Compound & Symmetry & Case & Functional & Volume [A^3/atom] & measured \\
\hline
monoclinic GaIn$_5$Sb$_6$ & C2/m & pressure: 1 GPa & MACE-MPA-0 (machine-learned potential) & 27.3 & - \\
L12 AuCu3 & Pm-3m & - & PBE & 13.7 & volume 13.08 Å³/atom (diffraction) \\
hexagonal ordered Sn$_{0.25}$Ge$_{0.75}$Br$_2$ & P-6m2 & - & rev-vdW-DF2 & 32.8 & - \\
cubic ZnBa & Pm-3m & - & PBEsol & 31.8 & - \\